First-principles data

SevenNet-0 (machine-learned potential) gives B20 MnSi in P213 (at 15 GPa) a V/N of 11 A^3/atom. In the lab, MnSi (P213) at ambient pressure shows a volume of 11.82 Å³/atom (diffraction).
DFT-r2SCAN gives BaBe2MgB2O6F2 in P-3 a V/N of 10 A^3/atom.
PET-OMat-S (machine-learned potential) predicts that In2 S1 Te1 in #46 ((001) in-plane biaxial strain of -1.2%) has a V/N of 30 A^3/atom.
MACE-MPA-0+D3(BJ) (machine-learned potential) gives Ga2 In1 Se2 Te1 in #156 (pressure: 0.5 GPa) a V/N of 27 A^3/atom.
DFT-PBEsol gives Ni1 Ta3 W2 in #8 a V/N of 16 A^3/atom.
SevenNet-0 (machine-learned potential) predicts that VZnGa in P63/mmc (at 3 GPa) (remark: doubtful: it relaxed to a cell whose proportions differ from the given one's by over 8%) has a V/N of 14 A^3/atom.
DFT-PBEsol predicts that Ag3 Hf1 Pt2 Sc2 in #38 (pressure: 5 GPa) has a V/N of 18 A^3/atom.
SevenNet-l3i5 (machine-learned potential) predicts that Co5 Ge3 Ni1 in #193 has a V/N of 12 A^3/atom.